DFT results

Task: estimate the BEEF-vdW result for the (100) surface plane of Hf3Si2 in P4/mbm, #127 (17.4 Å film) (remark: doubtful: it includes the strain energy of another functional's geometry).
Answer: E_surf 2.49 J/m2

Task: estimate the LDA result for cadmium incorporated on the aluminum sublattice (Cd_Al) in AlSb in Pa-3, #205 (1 in 16).
Answer: substitutional energy 0.40 eV

Q: What does HSE06 give for In4Ni4Ca3 in I-43m, #217 (remark: doubtful: it includes the strain energy of another functional's geometry)?
A: The heat of formation is -0.32 eV per atom.

Task: estimate the r2SCAN+rVV10 result for Cr substituting for Pt in Sn3PtS7Te in R3m (1 in 4).
Answer: substitutional energy -1.08 eV

Task: estimate the PBEsol result for chromium incorporated on the magnesium sublattice (Cr_Mg) in cubic Mg3N2 (1 in 24).
Answer: total spin magnetic moment of the cell 3.926 μ_B and highest spin magnetic moment among all atomic sites 2.692 μ_B

Q: What does rMS-RPBEl give for the (100) surface of TiB in Cmcm (9.8 Å film) (remark: doubtful: it includes the strain energy of another functional's geometry)?
A: The E_surf is 3.23 J/m2.

Task: estimate the LDA result for the (11-20) surface plane of SnCu3 in P6_3/mmc, #194 (8.2 Å film).
Answer: electron work function 4.53 eV

Task: estimate the r2SCAN+D3(BJ) result for phosphorus incorporated on the sulfur sublattice (P_S) in MoSCl3 in P-1, #2 (1 in 8).
Answer: total spin magnetic moment of the cell 7 μ_B and highest spin magnetic moment among all atomic sites 0.762 μ_B

When undoped SnCdO3 (Pnma) is measured, the band gap is 3.0 eV (powder).
Q: What does HSE06 give for bismuth incorporated on the tin sublattice (Bi_Sn) in orthorhombic perovskite SnCdO3 (1 in 8) (remark: doubtful)?
A: The calculated largest Eg near the Fermi energy is 1.642 eV.

Q: What does PBEsol give for the (11-20) surface plane of Sn3CuAu2 in P6_322, #182 (11.1 Å film)?
A: The electron work function is 4.39 eV.

Q: What does HSE06 give for Rb substituting for K in Fr2KFeF6 in Fm-3m (1 in 4)?
A: The calculated largest Eg near the Fermi energy is 5.091 eV, the calculated HOMO-LUMO gap is 5.091 eV, the total spin magnetic moment of the cell is 20 μ_B and the highest spin magnetic moment among all atomic sites is 4.347 μ_B.

Q: What does HSE06 give for a neutral sulfur-site vacancy (V_S) (site 1 of 2) in Sn4AsSeS2 in P2/m, #10 (32-atom cell)?
A: The average DOS within approximately ±0.4 eV of the Fermi level is 0.247 states/eV per atom.

Task: estimate the r2SCAN result for the (110) surface plane of Sn5GaMg4 in P4/mmm, #123 (9.4 Å film).
Answer: electron work function 4.00 eV

Task: estimate the HISS result for the (100) surface plane of AgNiLaSi2 in P4/nmm, #129 (4.2 Å film).
Answer: calculated Eg 0.00 eV

Task: estimate the r2SCAN result for ZrPtSi in P63mc.
Answer: unit-cell parameter a 4.219 Å, c-axis lattice parameter 6.693 Å, density ρ 10.12 g/cm^3, mean distance to the closest neighbouring atom 2.583 Å and shortest nearest-neighbor distance 2.515 Å

Task: estimate the PBEsol result for a film, in (100) orientation, of Th2NSbO (about 10 Å thick).
Answer: electron work function 2.82 eV

Q: What does HSE06 give for Ga6Pt4La in P-6m2, #187?
A: The average DOS within approximately ±0.4 eV of the Fermi level is 0.322 states/eV per atom.

Task: estimate the SevenNet-0 (machine-learned potential) result for bismuth incorporated on the silicon sublattice (Bi_Si) in Os2USi2 in Fmmm, #69 (1 in 16).
Answer: substitutional energy 2.95 eV

Task: estimate the r2SCAN+D3(BJ) result for bromine incorporated on the sulfur sublattice (Br_S) (site 2 of 7) in W3TaS7Se in Cm, #8 (1 in 14).
Answer: unit-cell parameter a 25.12 Å, unit cell dimension b 3.229 Å, c-axis lattice parameter 5.598 Å, mean dopant-site bond length (CN = 3) 2.595 Å and change in average atomic volume -0.732 %

Q: What does B1WC give for Pb3CdSn2Se6 in P1?
A: The calculated largest Eg near the Fermi energy is 0.901 eV and the calculated HOMO-LUMO gap is 0.901 eV.

Q: What does r2SCAN give for a neutral Pt interstitial in MgSc2Pt2 in P4/mbm (30-atom cell, from the pure elements)?
A: The E_form is -0.06 eV.

Q: What does PBEsol give for a neutral zirconium-site vacancy (V_Zr) in TiZr2GeO8 in C222, #21 (48-atom cell, from the pure elements)?
A: The E_form is 15.71 eV.

Task: estimate the r2SCAN+SOC result for S substituting for Cl (next to 1 Cu) in Cs2PdCuCl6 in I4/mmm (1 in 24).
Answer: average DOS within approximately ±0.4 eV of the Fermi level 0.345 states/eV per atom

Q: What does BLYP give for hafnium incorporated on the molybdenum sublattice (Hf_Mo) (site 1 of 2) in MoN in P6_3/mmc, #194 (1 in 36) (remark: doubtful: it includes the strain energy of another functional's geometry)?
A: The substitutional energy is -2.38 eV.

Task: estimate the r2SCAN+D3(BJ) result for Nb2CSSe in P3m1, #156.
Answer: unit-cell parameter a 3.293 Å, c-axis lattice parameter 8.809 Å, density ρ 6.201 g/cm^3, mean distance to the closest neighbouring atom 2.361 Å and mean interlayer spacing ⟨d⟩ 8.809 Å

Q: What does PET-OMat-S (machine-learned potential) give for ordered Cd0.4Hg0.6Se0.4Te0.5S0.1 in Pm, #6?
A: The heat of formation is -0.31 eV per atom.

Q: What does MACE-MPA-0 (machine-learned potential) give for phosphorus incorporated on the selenium sublattice (P_Se) in Co3Se4 in I4_1/amd, #141 (1 in 16)?
A: The substitutional energy is 0.05 eV.

Task: estimate the PBEsol result for AuCu2La in Cmcm, #63.
Answer: average DOS within approximately ±0.4 eV of the Fermi level 0.533 states/eV per atom, arithmetic mean of the Voigt and Reuss shear moduli 24.73 GPa, Young's modulus (Voigt–Reuss–Hill average) 67.67 GPa, Γ-point frequency of the computational cell's topmost phonon branch 191.0 cm^-1, ΔH_mix relative to LaAu3 (P63/mmc) and LaCu3 (P63/mmc) -27.52 meV/atom and polycrystalline Poisson's ratio ν (Hill average) 0.368

Task: estimate the rev-vdW-DF2 result for a neutral H interstitial in HfTi4Se8Te2 in P-3m1 (45-atom cell, from the pure elements) (remark: doubtful: it includes the strain energy of another functional's geometry).
Answer: E_form 0.38 eV

Task: estimate the SevenNet-0 (machine-learned potential) result for ordered GaAs0.8Sb0.2 in I-4m2, #119.
Answer: heat of formation -0.29 eV per atom

Task: estimate the HSE06 result for the (101) surface plane of scheelite-type BiLiF4 (4.8 Å film).
Answer: CBM depth below vacuum 1.59 eV

Q: What does PBEsol give for the (100) surface of Zr5Cu2Al in I4/mmm (6.4 Å film)?
A: The E_surf is 1.81 J/m2.